Computed values

Task: estimate the RPBE result for an ultrathin sheet of Br2Fe (biaxial in-plane strain ε = +3%).
Answer: near-Fermi-level density of states (DOS, window half-width ≈ 0.2 eV) 1.212 states/eV per atom, spin polarisation of the electronic states near the Fermi level -100 %, maximum site-projected spin moment 3.430 μ_B, ΔE vs. the undeformed cell 9.756 meV atom⁻¹ and mean in-plane 2D stress (positive = tensile) 1.074 N/m

Task: estimate the GGA-PBEsol result for trigonal AlN2Y [P3m1] (-0.8% biaxial strain parallel to (0001)).
Answer: lattice parameter along the a axis 3.419 Å, lattice parameter c 10.98 Å, density 4.299 g/cc, mean distance to the closest neighbouring atom 1.998 Å, minimum distance from Al to its nearest neighbors 1.871 Å and distance from aluminum to the furthest atom in its first coordination sphere 2.037 Å

Task: estimate the GW (G₀W₀@PBE) result for MgSiNSb [P3m1].
Answer: calculated energy gap 0.80 eV

Task: estimate the GW (G₀W₀@LDA) result for trigonal Al3AsSb2 [P3m1].
Answer: calculated lowest direct bandgap 0.774 eV

Q: What does LAK give for orthorhombic AlIn2P2Sb [Imm2] (-2% biaxial strain parallel to (001))?
A: The calculated energy gap is 1.07 eV.

Task: estimate the GGA-PBEsol result for B2 ErMg.
Answer: volume 27.3 Å3/atom
When it is measured, the volume is 26.49 Å³/atom (diffraction).

Q: What does GGA-PBE give for TiVO4 [Cmmm]?
A: The ΔE_f is -2.65 eV/atom.

Task: estimate the PET-MAD-S 1.6 (machine-learned potential) result for scheelite-type CaMoO4 (-0.5% biaxial strain parallel to (001)).
Answer: volume 12.9 Å3/atom
As measured, unstrained CaMoO4 (I41/a) has a volume of 12.98 Å³/atom (diffraction).

Task: estimate the GGA-PBE result for rhombohedral ordered In0.5Al0.5Sb [R3m].
Answer: elastic modulus C33 83.17 GPa, elastic modulus C44 20.99 GPa, Poisson's ratio (Voigt–Reuss–Hill average) 0.264, Vickers hardness (empirical model) 3.565 GPa, polycrystalline longitudinal sound velocity 3.906 km s⁻¹ and S-wave velocity of the polycrystalline material 2.213 km s⁻¹

Task: estimate the PET-OMAD-S (machine-learned potential) result for tetragonal Mo4N5Y [P4/mmm].
Answer: B_0 127 GPa

Task: estimate the PBE+U result for monoclinic K2Li4Mn2O5 [P21/c].
Answer: ΔE_f -1.79 eV/atom

Q: What does MACE-MPA-0 (machine-learned potential) give for PdCoSi2 [P21/m]?
A: The minimum optical phonon frequency ω_min at the Γ point (imaginary modes negative) is 110.2 cm^-1.

Task: estimate the GGA-PBE result for orthorhombic ordered Ta0.5Nb0.5As0.5P0.5 [Imm2].
Answer: near-Fermi-level density of states (DOS, window half-width ≈ 0.2 eV) 0.171 states/eV per atom and average electron speed at the Fermi level 3.217 10⁵ m/s

Q: What does r²SCAN give for monoclinic ordered NiGe0.125Si0.875 [Pm] (uniaxial strain ε = +3% along [100])?
A: The near-Fermi-level density of states (DOS, window half-width ≈ 0.4 eV) is 0.279 states/eV per atom and the axial stress under uniaxial loading (tensile positive) is 2.962 GPa.

Q: What does PET-OMAD-S (machine-learned potential) give for monoclinic ordered Hf0.5Zr0.5Si [P21/c]?
A: The ΔE_f is -0.96 eV/atom.

Task: estimate the rev-vdW-DF2 result for trigonal ordered Sn1.5Ge0.5C [P3m1].
Answer: volume 20.1 Å3/atom

Task: estimate the GGA-PBEsol result for orthorhombic Ir3Mn [Cmcm] (+2% biaxial strain parallel to (001)).
Answer: volume 13.7 Å3/atom

Task: estimate the GGA-PBEsol result for tetragonal ordered Zn2Sn0.5Si0.5O4 [I-4].
Answer: minimum optical phonon frequency ω_min at the Γ point (imaginary modes negative) 78.28 cm^-1

Task: estimate the rigid-ion Morse (force field) result for tetragonal ordered Sr0.5Ca0.5ZrO3 [P4/mmm].
Answer: polycrystalline shear modulus in the Voigt-Reuss-Hill approximation 98.65 GPa, aggregate Young's modulus Y (VRH) 251.0 GPa, elastic modulus C11 414.9 GPa, elastic modulus C12 68.58 GPa, elastic modulus C13 67.54 GPa and elastic modulus C33 415.5 GPa

Task: estimate the LDA result for gamma-Si3N4 [Fd-3m] (remark: doubtful).
Answer: m_h* (harmonic average over directions) 0.776 m_0

Q: What does GGA-PBE give for hexagonal GaMn3 [P63/mmc] (remark: not the ground state)?
A: The calculated energy gap is 0.00 eV.
In the lab, GaMn3 (tetragonal DO22, I4/mmm) shows a band gap of 0 eV (a metal, no gap).

Q: What does BLYP give for rhombohedral Mg3PbS4 [R3m] (at a pressure of 4 GPa) (remark: doubtful)?
A: The m_h* (harmonic average over directions) is 2.074 m_0.

Task: estimate the optB88-vdW result for tetragonal Ba2IrO6Ta [P4/mmm].
Answer: ΔE_f -2.75 eV/atom

Task: estimate the LDA result for an ultrathin sheet of IPW (biaxial in-plane strain ε = +3%) (remark: doubtful).
Answer: work function 3.48 eV

Q: What does GGA-PBE give for rutile GeO2 [P42/mnm]?
A: The calculated lowest direct bandgap is 1.651 eV.
In experiments on it, the band gap is 4.68 eV (rutile, 10 K, optical absorption).

Task: estimate the GGA-PBEsol result for monoclinic Hf2N4NbV [C2/m] (uniaxial strain ε = +0.8% along [010]).
Answer: lattice parameter along the a axis 10.13 Å, cell length b 3.142 Å, lattice parameter c 5.384 Å, density 10.96 g/cc, mean distance to the closest neighbouring atom 2.163 Å and minimum distance from N to its nearest neighbors 2.153 Å

Q: What does PET-OMAD-S (machine-learned potential) give for trigonal AlHSiSr [P3m1] (in the SrAlGeH lattice)?
A: The B_0 is 48 GPa.

Q: What does r²SCAN+rVV10 give for trigonal ordered W0.5Mo0.5SeTe [P3m1] (+1.5% biaxial strain parallel to (0001)) (remark: without LO-TO splitting)?
A: The top zone-centre optical mode is 336 cm^-1.

Task: estimate the GGA-PBE result for CuFeSe2 [P3m1] (+1.5% biaxial strain in the (0001) plane).
Answer: net magnetization 0.96 μB per atom

Task: estimate the LDA result for hexagonal ordered Hf0.5Zr0.5N [P-6m2].
Answer: volume 11.4 Å3/atom

Task: estimate the LDA result for gahnite (Al2O4Zn) (biaxially strained by +2.4% in the (001) plane, cell otherwise fixed).
Answer: electron band mass 0.33 m_0

Q: What does rev-vdW-DF2 give for tetragonal CaSe4Sn2Zn [P4mm]?
A: The density is 5.270 g/cc, the mean distance to the closest neighbouring atom is 2.753 Å, the lattice parameter along the a axis is 5.115 Å, the lattice parameter c is 7.933 Å and the average Se-site bond length (first coordination sphere) is 2.778 Å.